DFT results

## rutile TaO2 in P42/mnm, +1% biaxial strain in the (001) plane
r2SCAN results
mean atomic volume: 11.9 A^3/atom
lab value: unstrained TaO2 (I41/a): volume = 11.31 Å³/atom (diffraction)

## ordered TiW₀.₅Mo₀.₅C₂ in C2/m, No. 12
r2SCAN results
mean atomic volume: 10.2 A^3/atom

## ordered Cd₀.₅Mg₀.₃₇₅Zn₀.₁₂₅Te in I4̄m2, No. 119, at 1.5 gigapascals
MACE-MPA-0+D3(BJ) (machine-learned potential) results
mean atomic volume: 32.4 A^3/atom

## trigonal Se in P3121
PBEsol+D3(BJ) results
remark: doubtful: it relaxed to a cell whose proportions differ from the given one's by over 8%
mean atomic volume: 22.3 A^3/atom
lab value: volume = 26.10 Å³/atom (diffraction)